| Compound | Space group | System | Theory | Remark | Result | experiment |
|---|---|---|---|---|---|---|
| Sn5SSe3Te | R3m | +0.75% uniaxial strain along [0001] | LDA | - | energy relative to the unstrained structure 0.166 meV atom⁻¹; uniaxial stress (tension positive) 0.247 GPa | - |
| In3Al5P6As2 | R3m | on the lattice of In3Al5P6Sb2 | HSE06 | - | calculated band gap 1.4 eV | - |
| paramontroseite O2V | - | -1% biaxial strain in the (001) plane | MACE-MPA-0 (machine-learned potential) | - | lowest optical-branch frequency at the BZ center (negative for an imaginary mode) 51.19 1/cm | - |
| Pb2HgO2I2 | C2/m | - | rVV10 | doubtful | orientationally averaged effective hole mass (harmonic average) 0.833 m_0 | - |
| Br4In2NaRb | P2/m | - | DD-PBE0 | - | calculated band gap 3.8 eV | - |
| alpha-CaF2 | - | - | PET-OMAD-S (machine-learned potential) | - | average volume per atom 13 Å³ per atom | volume 13.50 Å³/atom (100 K, diffraction) |
| AgNi4Zn5 | P4/mmm | - | PBEsol | - | lowest optical-branch frequency at the BZ center (negative for an imaginary mode) 58.91 1/cm; ρab (phonon-limited, 300 K) 5.912 uOhm cm; phonon-limited electrical resistivity ρc at room temperature 3.883 uOhm cm; electron-phonon mass enhancement parameter λ 0.169; mean free path of electrons at room temperature 22.59 nm | - |
| In2Al3PAs4 | I-4m2 | - | LDA | without LO-TO splitting | highest optical phonon frequency at Γ 411 1/cm | - |
| In4PSb3 | Cm | +2% uniaxial strain along [001] | r2SCAN | - | average volume per atom 33 Å³ per atom | - |
| C3Si2 | I-4m2 | at 10 GPa | DD-r2SCANH | - | calculated band gap 2.3 eV | - |
| AgPt2S3 | P-3m1 | - | r2SCAN+SOC | - | average volume per atom 19 Å³ per atom | - |
| PdPtSi4 | P4/mmm | at 15 GPa | r2SCAN | - | a-axis length 4.106 Å; unit-cell edge length c 5.231 Å; mass density 7.791 g/cc; mean NN distance 2.428 Å; shortest Si–neighbor distance in the first coordination shell 2.425 Å; longest center-to-vertex distance in the Si coordination polyhedron 2.904 Å | - |